DFT results

DFT-PBE gives LaYAl$_2$O$_6$ in R32, rhombohedral (remark: doubtful) a hole effective mass (harmonic mean over directions) of 1.003 m0.
DFT-r2SCAN gives the (11-20) surface of delafossite CuInO2 in R-3m (10.1 Å film) a calculated smallest direct gap of 0.484 eV.
DFT-PBE predicts that Cu$_2$GaAlO$_4$ in Pnnm, orthorhombic has a formation energy of -1.69 eV per atom.
DFT (LDA) predicts that AuPdSn$_2$ (11$\bar{2}$0) in P$\bar{3}$m1, trigonal (8.4 Å film) has a work function of 4.77 eV.
DFT-PBE predicts that SnGe$_2$N$_4$ in P2$_1$/m, monoclinic has an electron band mass of 0.19 m0.
DFT-PBEsol gives CeAuSb$_2$ in P4/nmm, tetragonal a unit cell dimension a of 4.401 Å, a unit-cell parameter c of 9.838 Å, a density of 10.12 g/cc, a mean nearest-neighbor separation of 3.004 Å and a minimum interatomic distance of 2.862 Å. When CeAuSb2 (P4/nmm) is measured, a = 4.398, c = 10.306 Å (tetragonal, SDW A phase, single crystal, 1.7 K, time-of-flight neutron diffraction).
r2SCAN+D3(BJ) predicts that Sb$_6$SSe$_4$Te$_4$ in Cm, monoclinic has a hole effective mass (harmonic mean over directions) of 0.244 m0.
DFT-PBEsol gives TaSi$_3$C$_2$Ge$_2$ in Cm, monoclinic a unit cell dimension a of 9.909 Å, a b lattice parameter of 2.997 Å and a unit-cell parameter c of 7.702 Å.
DFT-PBEsol gives Cd$_\text{In}$ in Sc$_3$InN$_4$ in Pmmm, orthorhombic (1 in 4) (remark: doubtful: it includes the strain energy of another functional's geometry) a substitution energy E$_{sub}$ of 1.46 eV.
SevenNet-l3i5+D3(BJ) (machine-learned potential) predicts that α-cristobalite germanium dioxide (001) (5.5 Å film) has a surface energy γ of 1.58 J m⁻².
BLYP predicts that hcp zirconium (11$\bar{2}$0) (9.6 Å film) has a density of electronic states g(E) within roughly 0.4 eV on either side of the Fermi level of 1.494 states/eV per atom.
PBE+D3(BJ) predicts that a freestanding sheet of antimony telluride (Sb$_2$Te$_3$) in R$\bar{3}$m, rhombohedral (1 layer) has an energy of cleavage of 0.47 J m⁻².
PET-OMat-S (machine-learned potential) gives ZrNiSi$_2$ (100) in Pmn2$_1$, orthorhombic (5.8 Å film) a surface energy γ of 1.39 J m⁻².
DFT-r2SCAN predicts that MgSnSTe (11$\bar{2}$0) in R3m, rhombohedral (18.3 Å film) has an electron affinity of 3.54 eV.
PW91 gives Y$_\text{Hf}$ in Li$_6$Hf$_2$O$_7$ in C2/c, monoclinic (1 in 4) (remark: doubtful: it includes the strain energy of another functional's geometry) a substitution energy E$_{sub}$ of 3.10 eV.
DFT (LDA) predicts that a freestanding sheet of Ga$_6$TeSe$_5$ in Cm, monoclinic (2 layers) (remark: doubtful) has an ionisation energy of 5.17 eV.
r2SCAN+rVV10 predicts that a sheet of Mg3ICl5 in P31m (2 layers) has an ionisation energy of 7.51 eV.
DFT-PBE gives Hf$_3$ZrCN$_3$ in R3m, rhombohedral a formation energy of -1.54 eV per atom.
RPBE gives SnGe$_5$Si$_2$ in Cm, monoclinic a density of electronic states g(E) within roughly 0.4 eV on either side of the Fermi level of 0.034 states/eV per atom.
SevenNet-l3i5 (machine-learned potential) predicts that SnGeSi$_6$O$_{16}$ in Fmmm, orthorhombic has a modulus of rigidity (Hill average) of 156.9 GPa, a Hill Young's modulus E$_H$ of 393.3 GPa, a highest Γ-point phonon frequency of the simulation cell of 902.5 cm-1 and a mixing energy relative to GeSi$_3$O$_8$ and SnSi$_3$O$_8$ in the Pmmm structure of 0.733 meV atom⁻¹.
SCAN predicts that lanthanum hexaboride (LaB$_6$) in Pm$\bar{3}$m, cubic has a density of electronic states g(E) within roughly 0.4 eV on either side of the Fermi level of 0.128 states/eV per atom.
PBE+U gives a (0001) slab of ferric oxide (Fe$_2$O$_3$) in R$\bar{3}$c, rhombohedral (8.9 Å film) (remark: doubtful) an ionisation energy of 2.57 eV. Experiment gives Fe2O3 (hematite (alpha, corundum type), R-3c) an ionisation energy of 6.6 eV (film, photoelectron spectroscopy).
DFT (LDA) gives Zn$_\text{Si}$ (site 4 of 4) in HfTiIr$_2$Si$_4$ in Pm, monoclinic (under +2% of biaxial strain in the (001) plane (on the ordered crystal's own axes), 25% Zn) a density of electronic states g(E) within roughly 0.4 eV on either side of the Fermi level of 0.423 states/eV per atom.
PBE+D3(BJ) gives the (0001) surface of α-quartz SiO2 in P3221 (9.1 Å film) a calculated bandgap energy of 3.92 eV. When bulk SiO2 (quartz, P3121) is measured, the band gap is 9.0 eV (approximate).
MACE-MPA-0 (machine-learned potential) gives MgZnSnO$_4$ in Imma, orthorhombic a formation energy of -1.98 eV per atom.
DFT (LDA) predicts that LaY$_3$Se$_4$ in Pm$\bar{3}$m, cubic has a formation energy of -1.92 eV per atom.
vdW-DF-cx gives the (110) surface of NaI in Fm-3m (4.5 Å film) an ionisation energy of 5.87 eV. As measured, NaI (Fm-3m) has an ionisation energy of 7.3 eV (photoemission threshold).
DFT-PBE predicts that GaAlP$_2$ (11$\bar{2}$0) in P3m1, trigonal (3.9 Å film) has an ionisation energy of 5.87 eV.
DFT-PBE predicts that hcp copper (11$\bar{2}$0) (6.4 Å film) has a density of electronic states g(E) within roughly 0.2 eV on either side of the Fermi level of 0.343 states/eV per atom.
LAK predicts that wurtzite magnesium telluride (10$\bar{1}$0) (7.9 Å film) (remark: doubtful: it includes the strain energy of another functional's geometry) has a surface energy γ of 0.37 J m⁻².
HSE06@PBE predicts that γ-In2S3 in P-3m1 has a calculated smallest direct gap of 1.853 eV. Experimentally, In2S3 (β, tetragonal, spinel type, I41/amd) has a smallest direct gap of 2.03 eV.
r2SCAN+rVV10 gives BiSbSe$_3$ in R3m, rhombohedral (remark: doubtful: it includes the strain energy of another functional's geometry) a formation energy of -0.35 eV per atom.